Computed values

ZrGeO4 in No. 65 / rSCAN / calculated smallest valence-to-conduction band gap at the same k-point: 1.923 eV
InCl2Br in No. 12, shear strain of +1.5% between the [010] and [001] directions / HISS / calculated smallest valence-to-conduction band gap at the same k-point: 5.149 eV
KY2F7 in No. 65 / HSE06 / calculated smallest valence-to-conduction band gap at the same k-point: 8.654 eV
Cs3TlF4 in No. 160, +1% (0001) biaxial strain / MS2 / calculated smallest valence-to-conduction band gap at the same k-point: 4.713 eV
Fr2CsBiH2F4 in No. 139 / r²SCANh / calculated smallest valence-to-conduction band gap at the same k-point: 3.256 eV
GaAl2PAs2 in No. 156, P = 4 GPa / DD-r²SCANH / calculated smallest valence-to-conduction band gap at the same k-point: 2.714 eV
Rb6H4IBr in No. 12 / HSE06 / calculated smallest valence-to-conduction band gap at the same k-point: 4.261 eV / Hill shear modulus: 6.63 GPa / E_Hill: 16.44 GPa / ν (Hill average): 0.241 / longitudinal wave speed c_L in a polycrystal: 2.562 km/s / transverse elastic wave velocity in the polycrystal: 1.497 km/s
Sr3Ti2SnO9 in No. 164, uniaxial [11-20] strain of -1.2% / r2SCAN / calculated smallest valence-to-conduction band gap at the same k-point: 3.105 eV
ZnCdSSe in No. 8, P = 0.5 GPa / evGW@r²SCAN / calculated smallest valence-to-conduction band gap at the same k-point: 2.604 eV; vs expt.: Cd0.5Zn0.5S0.5Se0.5 (wurtzite, P63mc): band gap 2.43 eV (film, 300 K, optical transmission)
SnPbTe2 in No. 166 / HSE06 / calculated smallest valence-to-conduction band gap at the same k-point: 0.719 eV
GaB2N2P in No. 119, -1.5% (110) biaxial strain / PBEsol / calculated smallest valence-to-conduction band gap at the same k-point: 0.740 eV
KAlS3 in Cmc21, on the lattice of KTlS3 / LDA / calculated smallest valence-to-conduction band gap at the same k-point: 0.633 eV